DFT results

Formula	Space group	System	Method	Remark	Result	measured
CoNi<sub>3</sub>GeSi<sub>3</sub>	Pm	+2% (001) biaxial strain	GGA-PBE	doubtful: the average over energy may be far from the value at the Fermi level itself, and can even change the other way	density of states within about 0.2 eV of the Fermi level 0.300 states/eV per atom	-
Co6ZrSiGe5	P6mm	at 2.5 GPa	GGA-PBEsol	-	change in volume -1.226 %	-
ordered Ge<sub>0.75</sub>Si<sub>0.25</sub>	P-6m2	-	DFT-LDA	doubtful: the gap is so narrow that the bands may be crossed or inverted	calculated smallest direct gap 0.037 eV	-
AuAgSn<sub>3</sub>	C2	uniaxial strain ∥ [100]: +3%	r²SCAN	doubtful	energy relative to the unstrained cell 2.853 meV/atom	-
B2 RuZr	Pm-3m	-	GGA-PBEsol	without LO-TO splitting	top optical phonon 192 cm⁻¹	-
Al2PAs	Pmn21	-	r²SCAN+D3(BJ)-ATM	doubtful	mean electron mass 0.32 electron masses	-
MoP	P-6m2	-1.5% biaxial strain in the (0001) plane	DFT-LDA	-	density of states within about 0.2 eV of the Fermi level 0.350 states/eV per atom; mean Fermi velocity 6.792 10⁵ m/s; energy relative to the unstrained cell 8.384 meV/atom; mean in-plane stress, positive in tension -6.356 GPa	-
Hg<sub>6</sub>S<sub>5</sub>Se	P-3m1	in the Pb<sub>6</sub>S<sub>5</sub>Se lattice	GGA-PBEsol	doubtful	density of states within about 0.4 eV of the Fermi level 0.423 states/eV per atom	-
CoPdPt<sub>2</sub>Ge<sub>2</sub>Si<sub>2</sub>	I4mm	+1.5% (001) biaxial strain	PET-OMAD-S (machine-learned potential)	-	energy relative to the unstrained cell 4.732 meV/atom; mean in-plane stress, positive in tension 3.485 GPa	-
BiTeI	P63mc	-	rVV10	without LO-TO splitting	top optical phonon 147 cm⁻¹	BiTeI (trigonal layered ambient-pressure phase, P3m1): highest zone-centre phonon = 150 cm⁻¹ (single crystal, polarised Raman spectroscopy)
Ti<sub>2</sub>N<sub>2</sub>FBr	-	atomically thin sheet, +1% in-plane biaxial strain	HSE	doubtful	ionization potential 7.18 eV	-
Na<sub>6</sub>AsPSe<sub>8</sub>	P-4	+1.5% (001) biaxial strain	MACE-MPA-0 (machine-learned potential)	doubtful	energy relative to the unstrained cell 1.389 meV/atom; mean in-plane stress, positive in tension 0.566 GPa	-
rhombohedral elemental antimony	-	+1.5% (11-20) biaxial strain	GGA-PBE	doubtful	energy relative to the unstrained cell 2.699 meV/atom	-
GaAlNAs	Pmm2	+1.5% uniaxial strain along [100]	DFT-LDA	-	volume 15.7 Å³ per atom	-
CdCu<sub>3</sub>S<sub>4</sub>	P4mm	-	DFT-LDA	-	volume 18.3 Å³ per atom	-
ZrTa<sub>4</sub>C<sub>5</sub>	R-3m	-	MACE-MPA-0 (machine-learned potential)	-	volume 11.5 Å³ per atom	-
TiNiAl<sub>2</sub>	I4/mmm	-	MACE-MPA-0 (machine-learned potential)	-	energy of formation -0.34 eV per atom	-
CoNi<sub>2</sub>Cu<sub>4</sub>	Imm2	uniaxial strain ∥ [010]: +0.75%	EAM (force field)	-	energy relative to the unstrained cell 0.203 meV/atom; uniaxial stress, positive in tension 0.756 GPa	-
ZrSnSe4	P2/m	-	PBE+D3(BJ)	-	lowest optical phonon at the zone centre (negative if imaginary) 34.32 cm⁻¹	-
V2AlC MAX phase	P63/mmc	+2.4% uniaxial strain along [11-20]	DFT-LDA	-	density of states within about 0.2 eV of the Fermi level 0.547 states/eV per atom; energy relative to the unstrained cell 6.383 meV/atom; uniaxial stress, positive in tension 7.436 GPa	-
cubic gallium mononitride	-	-	DFT-LDA	-	calculated band gap 1.95 eV	band gap = 3.3 eV (cubic)
Pt<sub>5</sub>Se<sub>4</sub>	P2<sub>1</sub>/c	-4.5% (001) biaxial strain	GFN1-xTB (tight binding)	-	density of states within about 0.4 eV of the Fermi level 0.395 states/eV per atom; energy relative to the unstrained cell 48.24 meV/atom; mean in-plane stress, positive in tension -9.447 GPa	-
HfSnSe<sub>4</sub>	P-3m1	+0.8% (0001) biaxial strain	PBE+D3(BJ)	doubtful: the gap is so narrow that the bands may be inverted	hole mass (harmonic mean over directions) 0.471 m_e	-
Sr<sub>2</sub>HfLaO<sub>6</sub>	Fm-3m	-	r²SCAN	-	volume 16.2 Å³ per atom	-